First-principles data

| formula | space group | case | method | result | measured |
|---|---|---|---|---|---|
| phi-AgIn2 | No. 140 | ε_biax = +1.2% in the (100) plane | MACE-MPA-0 (machine-learned potential) | volume 23.5 Å³ per atom | unstrained AgIn2 (I4/mcm): volume = 22.17 Å³/atom (diffraction) |
| ordered Ga0.5Al0.5P | No. 156 | +0.75% strain applied along the [11-20] axis | DFT-PBE | static permittivity 11.6 | - |
| VPtSSe3 | No. 156 | +1.5% [1-100]/[0001] shear strain | hybrid DFT (HSE06) | largest spin moment on one atom 1.629 μB | - |
| WC-type niobium(III) nitride | No. 187 | +1% strain applied along the [0001] axis | LDA+SOC | calculated band gap 0.00 eV | unstrained NbN (Fm-3m): band gap = 0 eV (a metal, no gap) |